{"formula": "dicesium hexachloroplutonate", "sg": "P-3m1", "case": "(11-20) plane strained biaxially by +2.4%, remaining dimensions unchanged", "xc": "LDA+U", "net moment [μB per atom]": 0.44}
{"formula": "Co4RhTa", "sg": "F-43m", "xc": "HSE06", "net moment [μB per atom]": 1.27}
{"formula": "FeTaO4", "sg": "I-4m2", "case": "-1.2% biaxial strain in the (001) plane", "xc": "r2SCAN+rVV10", "net moment [μB per atom]": 0.00}
{"formula": "ScNdSi", "sg": "I4/mmm", "xc": "r2SCAN", "net moment [μB per atom]": 1.38}
{"formula": "Au5Cr", "sg": "Cmmm", "case": "(001) biaxial strain, ε = -1.5%", "xc": "HSE06", "net moment [μB per atom]": 0.00}
{"formula": "ordered Hf0.5Zr0.5Mn2", "sg": "F-43m", "case": "uniaxial strain ε = -1% along [110]", "xc": "AM05", "net moment [μB per atom]": 0.46}
{"formula": "Ni5Ag2", "sg": "I4/mmm", "xc": "r2SCAN", "net moment [μB per atom]": 0.50}
{"formula": "Fe3PtNi2", "sg": "P3m1", "xc": "r2SCAN", "net moment [μB per atom]": 1.75}
{"formula": "rutile vanadium dioxide", "sg": "P42/mnm", "case": "4.5 GPa", "xc": "BLYP+SOC", "net moment [μB per atom]": 0.33}
{"formula": "AgCuF6", "sg": "R-3", "case": "+1.2% biaxial strain in the (11-20) plane", "xc": "AM05", "remark": "doubtful: a missing or small moment may come from starting with too little spin, or none", "net moment [μB per atom]": 0.00}
{"formula": "RuNiCu", "sg": "P4mm", "xc": "HISS", "net moment [μB per atom]": 1.00}
{"formula": "fct PtCo", "case": "uniaxial strain ε = -2.4% along [110]", "xc": "r2SCAN", "net moment [μB per atom]": 1.23, "experiment": "unstrained PtCo (P4/mmm): net moment = 1.2 μB/atom"}
{"formula": "RuSrTeO6", "sg": "P312", "case": "10 GPa", "xc": "PBEsol", "net moment [μB per atom]": 0.22}
{"formula": "NiIrBa2O6", "sg": "Fm-3m", "case": "(001) biaxial strain, ε = +1%", "xc": "LDA", "net moment [μB per atom]": 0.44}
{"formula": "CdI2-type vanadium ditelluride", "case": "under +2.25% shear between [1-100] and [11-20]", "xc": "HSE12s", "net moment [μB per atom]": 0.56}
{"formula": "EuOH", "sg": "R-3m", "case": "(0001) biaxial strain, ε = -1.5%", "xc": "r2SCAN", "net moment [μB per atom]": 2.00}
{"formula": "AgNi2VS4", "sg": "P-42m", "case": "+1.2% uniaxial strain along [110]", "xc": "LDA", "net moment [μB per atom]": 0.20}
{"formula": "FeTaTeSe2", "sg": "Pm", "xc": "r2SCAN+D3(BJ)+SOC", "remark": "not the ground state", "net moment [μB per atom]": 0.59}
{"formula": "dicobalt silicide", "sg": "Fm-3m", "case": "(001) plane strained biaxially by +2%, remaining dimensions unchanged", "xc": "HSE06", "net moment [μB per atom]": 0.44}
{"formula": "gadolinium vanadate", "sg": "P4/nbm", "case": "-3% strain along [110], no Poisson relaxation", "xc": "MGGAC", "net moment [μB per atom]": 1.17}
{"formula": "magnetite (Fe3O4)", "sg": "Fd-3m", "case": "at 20 GPa", "xc": "HSE06", "remark": "doubtful: the run may have ended in a false, metastable or unconverged electronic or spin state", "net moment [μB per atom]": 2.00, "experiment": "Fe3O4 (Fd-3m) at ambient pressure: saturation moment per atom = 0.586 μB (approximate)"}
{"formula": "GaMgNiRu", "sg": "F-43m", "case": "lattice parameters set to RuNiZnGa values", "xc": "rVV10", "net moment [μB per atom]": 0.00}
{"formula": "Fe2LiSi", "sg": "Fm-3m", "xc": "WC", "net moment [μB per atom]": 0.61}
{"formula": "copper selenite", "sg": "P-1", "case": "lattice parameters set to AgSeO3 values", "xc": "HSE06+D3(BJ)", "net moment [μB per atom]": 0.20, "experiment": "unstrained CuSeO3 (Pnma): saturation moment per atom = 0.14 μB (powder, magnetometry)"}
{"formula": "FeAlO3", "sg": "Amm2", "xc": "PBEsol", "remark": "not the ground state", "net moment [μB per atom]": 0.69, "experiment": "FeAlO3 (orthorhombic, Pna21): saturation moment per atom = 0.08 μB (powder, approximate, spontaneous magnetization per Fe)"}
{"formula": "Cu2ZnMg2O5", "sg": "Imm2", "case": "lattice parameters set to Mg2ZnCd2O5 values", "xc": "HSE06", "net moment [μB per atom]": 0.20}
{"formula": "Al2Co3Si", "sg": "P4/mmm", "xc": "LDA", "net moment [μB per atom]": 0.14}
{"formula": "BaCrNiAs2", "sg": "I-4m2", "case": "at 12 GPa", "xc": "LAK", "remark": "doubtful", "net moment [μB per atom]": 0.40}
{"formula": "pyrochlore V2Lu2O7", "case": "uniaxial strain ε = +2.4% along [110]", "xc": "PBEsol", "net moment [μB per atom]": 0.18, "experiment": "V2Lu2O7 (Fd-3m): net moment = 0.176 μB/atom (at 5 K, by magnetisation measurements, on a polycrystal)"}
{"formula": "Ru2Co2Ni", "sg": "P2/m", "xc": "PBEsol+SOC", "net moment [μB per atom]": 0.73}
{"formula": "Li2MnSnSe4", "sg": "I-4", "case": "-1.5% biaxial strain in the (001) plane", "xc": "SCAN", "net moment [μB per atom]": 0.00}
{"formula": "Ni2FeTe4", "sg": "C2/m", "case": "(001) plane strained biaxially by +3%, remaining dimensions unchanged", "xc": "r2SCAN", "net moment [μB per atom]": 0.25}